{"compound": "Fe10B4GaGe", "space_group": "I422", "method": "MACE-MPA-0 (machine-learned potential)", "average volume per atom [A^3/atom]": 10.1}
{"compound": "ZnHg2Cd3Te6", "space_group": "P1", "system": "neutral Zn-on-Cd antisite defect (ZnCd) (site 2 of 3), 36-atom simulation cell", "method": "DFT-PBEsol", "mean outward NN displacement Δr around the defect [Å]": -0.147, "displacement d_max of the most displaced host atom [Å]": 0.160}
{"compound": "Hf2Se3", "space_group": "P21/m", "method": "r2SCAN+D3(BJ)", "electronic DOS in a window of about ±0.2 eV centered on the Fermi energy [states/eV per atom]": 0.239}
{"compound": "Ag2TeS2Se (010) surface", "space_group": "Cmc2_1", "system": "12.6 Å thick layer", "method": "DFT-r2SCAN", "CBM depth below vacuum [eV]": 4.40}
{"compound": "Li2MnF5", "space_group": "C2/c", "system": "neutral Mn vacancy, 32-atom cell, from the pure elements", "method": "TM", "remark": "doubtful: it includes the strain energy of another functional's geometry", "formation enthalpy [eV]": 6.60}
{"compound": "NiZn3O4", "space_group": "Cmmm", "method": "DFT (LDA)", "remark": "not the ground state", "max. atomic spin moment ms [μ_B]": 1.491}
{"compound": "La2Cu2O5", "space_group": "Pbam", "method": "SevenNet-l3i5 (machine-learned potential)", "average volume per atom [A^3/atom]": 12.6, "experimental value": "volume 12.44 Å³/atom (10 K, diffraction)"}
{"compound": "PdRb2I6", "space_group": "I4/m", "method": "mTASK", "calculated E_gap [eV]": 0.91}